Calculated properties

GW (G0W0 from PBE) gives hexagonal ordered W0.5Mo0.5S2 (space group P-6m2) a computed bandgap of 1.26 eV. Measurements on W0.5Mo0.5S2 (alloy, P63/mmc) find a band gap of 1.4 eV (photoluminescence at ambient conditions). LDA predicts that trigonal Ti3Se4Te2 (space group P-3m1) (lattice fixed to that of Ti3S4Te2) has an electronic density of states near the Fermi level (within about 0.2 eV) of 0.458 states/eV per atom. PET-OMAD-S (machine-learned potential) predicts that monoclinic yttrium scandium indium nitride (YSc3InN5) (space group Cm) (ε_biax = -1% in the (010) plane) has an energy relative to the unstrained structure of 3.079 meV/atom and a mean biaxial stress (tension positive) of -4.130 GPa. PBEsol predicts that Sc3InN4 (space group P4/mmm) (-1% uniaxial strain along [100]) has a computed bandgap of 0.18 eV. LDA predicts that ilmenite-type MnGeO3 has a CBM effective mass of 0.31 m_e. PBEsol predicts that NaCl-type MgSe has a volume per atom of 20.2 Å³ per atom. PBEsol gives trigonal Pb3Si3C4Ge2 (space group P3m1) (under an applied pressure of 20 GPa) an electronic density of states near the Fermi level (within about 0.4 eV) of 0.166 states/eV per atom. r2SCAN predicts that MgCdGeSiO6 (space group R3) has a hole eff. mass (directional harmonic avg.) of 2.022 m_e. PET-OMAD-S (machine-learned potential) predicts that NbMoN2 (space group P63/mmc) (-3% biaxial strain in the (0001) plane) has a volume per atom of 9.7 Å³ per atom. MACE-MPA-0 (machine-learned potential) gives hexagonal rubidium gold copper oxide (Rb6AuCuO2) (space group P-6m2) a G_VRH of 5.03 GPa, an isotropic Young's modulus in the Voigt–Reuss–Hill (VRH) scheme of 12.97 GPa, an elastic stiffness constant C11 of 18.00 GPa, an elastic stiffness constant C12 of 6.17 GPa, an elastic stiffness constant C13 of 4.14 GPa and an elastic stiffness constant C33 of 28.92 GPa. PET-MAD-S 1.6 (machine-learned potential) gives tetragonal hafnium niobium carbide (HfNbC2) (space group P4/mmm) (ε_biax = +1.6% in the (100) plane) a softest optical mode frequency at q = 0 (negative if unstable) of 153.1 cm-1. PBEsol predicts that orthorhombic Ti-Ta-Al compound TiTaAl4 (space group Amm2) (-1% uniaxial strain parallel to [010]) has an a of 3.982 angstrom, a cell parameter along the b axis of 3.859 angstrom, a lattice parameter c of 12.17 angstrom, a theoretical density of 5.978 g/cm³, a mean nearest-neighbour distance of 2.703 angstrom and a shortest Ta–neighbor distance in the first coordination shell of 2.717 angstrom. PBE predicts that PbCdF4 (space group P4/mmm) (+3% uniaxial strain along [110]) has a CBM effective mass of 0.51 m_e. PBE gives monoclinic Sn2ZnGeO4 (space group Cm) a volume per atom of 17.1 Å³ per atom. PBE predicts that orthorhombic lithium silver aluminum nitride (Li2AgAlN2) (space group Pmn21) (under an applied pressure of 6 GPa) has a CBM effective mass of 0.32 m_e. PBEsol predicts that monoclinic ordered ScSbS1.5Te1.5 (space group Cm) has a hole eff. mass (directional harmonic avg.) of 0.258 m_e. MACE-MPA-0 (machine-learned potential) gives monoclinic cobalt palladium nickel silicide (CoPdNi2Si8) (space group Cm) (ε_biax = +0.8% in the (010) plane) a volume per atom of 14.1 Å³ per atom. SevenNet-l3i5 (machine-learned potential) gives tetragonal cesium indium zirconium oxide (CsInZr2O6) (space group P4/mmm) a softest optical mode frequency at q = 0 (negative if unstable) of -184.0 cm-1. PBEsol predicts that trigonal ordered Si0.5Ge0.5 (space group P3m1) has an elastic-constant Debye temperature TD of 451.9 K. PBE+D3(BJ) gives trigonal PtVS2Se2 (space group P-3m1) an enthalpy of formation of -0.57 eV atom⁻¹. CHGNet 0.3.0+D3(BJ) (machine-learned potential) gives Mg3SeTe2 (space group P3m1) (+0.5% biaxial strain in the (0001) plane) a volume per atom of 30.4 Å³ per atom. PBEsol gives tetragonal strontium lead titanium oxide (SrPbTi2O6) (space group I4mm) (-2.25% [001] uniaxial strain, lateral dimensions fixed) an energy relative to the unstrained structure of 3.009 meV/atom and a uniaxial stress (tension positive) of -3.740 GPa. PBEsol predicts that rhombohedral Pd-Co compound Pd2Co3 (space group R-3m) (ε_biax = -0.8% in the (001) plane) has a volume per atom of 12.2 Å³ per atom. EAM (force field) predicts that monoclinic Ni-Cu compound Ni3Cu5 (space group P2/m) (ε_biax = +1.5% in the (010) plane) has an energy relative to the unstrained structure of 4.525 meV/atom and a mean biaxial stress (tension positive) of 4.113 GPa. LAK gives Ti4CrN5 (space group I4/m) a magnetization M of 0.24 μ_B/atom. PBE predicts that antifluorite Mg2Sn (space group Fm-3m) (remark: without LO-TO splitting) has a highest Γ-point phonon frequency of 209 cm-1. As measured, Mg2Sn (Fm-3m) has a highest zone-centre phonon of 221 cm⁻¹ (antifluorite, ceramic, 300 K, Raman spectroscopy). PBEsol predicts that fluorite-type CoSi2 (-2% uniaxial strain parallel to [111]) has a volume per atom of 12.4 Å³ per atom. Experiment gives unstrained CoSi2 (Fm-3m) a volume of 12.87 Å³/atom (diffraction). vdW-DF-C09 predicts that cubic Lu-Ag-In compound LuAg2In (space group Fm-3m) has an electronic density of states near the Fermi level (within about 0.2 eV) of 0.360 states/eV per atom and an average Fermi velocity of 7.723 10⁵ m/s. LDA predicts that trigonal tungsten tantalum telluride (WTaTe4) (space group P-3m1) has an enthalpy of formation of -0.13 eV atom⁻¹. RPBE predicts that PtAu (space group Pm-3m) has an enthalpy of formation of 0.11 eV atom⁻¹. PBEsol predicts that δ-WN (space group P-6m2) has a volume per atom of 10.1 Å³ per atom. Experiment gives it a volume of 10.23 Å³/atom (diffraction). PBEsol gives rhombohedral ordered Mg0.5Zn0.5S0.625Se0.375 (space group R3m) a hole eff. mass (directional harmonic avg.) of 0.430 m_e.